{"compound": "monoclinic NiHfNb2O8", "space_group": "P2", "method": "DFT (r2SCAN)", "net moment [μB per atom]": 0.17}
{"compound": "hexagonal CsNiI3", "space_group": "P63/mmc", "method": "r2SCAN+rVV10", "net moment [μB per atom]": 0.00}
{"compound": "quadruple perovskite CaCu3Mn4O12", "space_group": "Im-3", "method": "DFT (PBE)", "net moment [μB per atom]": 0.45}
{"compound": "hexagonal Cs3Mn2F9", "space_group": "P63/mmc", "method": "PBE+U", "net moment [μB per atom]": 0.57}
{"compound": "monoclinic MnFeB2", "space_group": "P21/m", "system": "(001) plane strained biaxially by -0.5%", "lab value": "unstrained MnFeB2 (alloy, Pnma): saturation moment per atom 0.6816 μB (magnetometry)", "method": "DFT (PBE)", "net moment [μB per atom]": 0.81}
{"compound": "Heusler VNi2Sn", "space_group": "Fm-3m", "method": "DFT (PBEsol)", "net moment [μB per atom]": 0.15}
{"compound": "cubic Ba2RuSnO6", "space_group": "Fm-3m", "method": "DFT (PBE)", "net moment [μB per atom]": 0.22}
{"compound": "tetragonal Sr2ZrOsO6", "space_group": "P4/mmm", "method": "DFT (PBEsol)", "net moment [μB per atom]": 0.03}
{"compound": "tetragonal PrAlSn", "space_group": "I41md", "system": "+3% (001) biaxial strain, out-of-plane dimension fixed", "method": "DFT (PBE)", "net moment [μB per atom]": 0.82}
{"compound": "triclinic Cr3Tl2Se6O18", "space_group": "P1", "method": "DFT (r2SCAN)", "net moment [μB per atom]": 0.14}
{"compound": "tetragonal Ta2Cr2TiC5", "space_group": "I4/mmm", "method": "LAK", "net moment [μB per atom]": 0.50}
{"compound": "beta-H2NiO2", "system": "(0001) plane strained biaxially by -0.75%", "method": "LDA+U", "net moment [μB per atom]": 0.40}
{"compound": "monoclinic LiFeP2O7", "space_group": "P21", "system": "FM state", "method": "hybrid DFT (HSE06)", "net moment [μB per atom]": 0.45}
{"compound": "hexagonal Mn6GaSn", "space_group": "P-6m2", "system": "FM state", "method": "DFT (PBEsol)", "remark": "doubtful", "net moment [μB per atom]": 1.08}
{"compound": "tetragonal FeTi2CSn", "space_group": "P4/mmm", "method": "revPBE", "remark": "not the ground state", "net moment [μB per atom]": 0.40}
{"compound": "hexagonal ScCo4Si", "space_group": "P-6m2", "system": "(0001) plane strained biaxially by -1.2%", "method": "DFT (PBEsol)", "net moment [μB per atom]": 0.65}